Calculated properties

With PBE, we obtain for intermetallic Tm3Pt4Al4 in Immm, no. 71 a calculated density of 11.18 g/cm^3, a formation energy with respect to competing phases of 17 meV atom⁻¹ and an electronic density of states at the Fermi level N(EF) of 0.61 per eV per atom.
With r2SCAN+rVV10, we obtain for the magnesium carbide Mg2C in Fm-3m, no. 225 a calculated density of 2.54 g/cm^3, a formation energy with respect to competing phases of 153 meV atom⁻¹ and an energy of cohesion of 3.63 eV atom⁻¹. When it is measured, the density is 2.503 g/cm³ (cubic).
Calculations on Mo3TeSe4S in P3m1, no. 156 with r2SCAN+rVV10 yield a magnetization M of 0.00 Bohr magnetons per atom.
Calculations on V3AsN in Cmcm (no spin) with r2SCAN yield a V/N of 11.8 Å^3/atom.
Calculations on the magnesium zinc sulfide MgZnS2 in Pna21, no. 33 with r2SCAN yield a calculated density of 3.02 g/cm^3, a formation energy with respect to competing phases of 23 meV atom⁻¹ and an energy of cohesion of 3.58 eV atom⁻¹.
With r2SCAN, we obtain for intermetallic Ca2MgAg in Fm-3m, no. 225 a calculated density of 3.17 g/cm^3, a formation energy with respect to competing phases of 96 meV atom⁻¹, an energy of cohesion of 2.31 eV atom⁻¹ and an electronic density of states at the Fermi level N(EF) of 0.79 per eV per atom.
Calculations on Sr-åkermanite (Sr2MgSi2O7) in P-421m with HSE06 yield a V/N of 13.9 Å^3/atom. In the lab, it shows a volume of 13.81 Å³/atom (293 K, diffraction).
With r2SCAN, we obtain for the cesium rubidium potassium telluride CsRbK2Te6 in Pm, no. 6 (without spin polarization) a calculated density of 4.35 g/cm^3 and an energy of cohesion of 2.54 eV atom⁻¹.
With r2SCAN+U, we obtain for MgVCl4 in P2/m a calculated band gap of 2.33 eV.
With r2SCAN, we obtain for NiPS in P2/c, no. 13 a formation energy from the elements of -0.42 eV atom⁻¹.
With PBEsol, quasi-harmonic to first order, we obtain for the rubidium sodium beryllium fluoride RbNaBe2F6 in P21, no. 4 an αL (directional mean, 300 K, PBEsol) of 27.3 ppm/K and a PBEsol Grüneisen parameter γ at 300 K of 0.94.
With PBE, we obtain for the nickel zirconium silicide Ni2ZrSi in P63/mmc, no. 194 a V/N of 14.0 Å^3/atom.
With r2SCAN, we obtain for the palladium fluoride PdF2 in Cmmm, no. 65 a V/N of 16.1 Å^3/atom. Experimentally, PdF2 (P42/mnm) has a volume of 13.87 Å³/atom (diffraction).
With r2SCAN, we obtain for the calcium manganese oxide Ca2MnO3 in Fddd, no. 70 a magnetization M of 0.00 Bohr magnetons per atom.
Calculations on the palladium platinum silicide PdPtSi in P-62m, no. 189 with r2SCAN yield a V/N of 14.4 Å^3/atom.
With r2SCAN+rVV10, we obtain for the rubidium sodium tin sulfide RbNaSnS2 in Pnma, no. 62 a magnetization M of 0.00 Bohr magnetons per atom.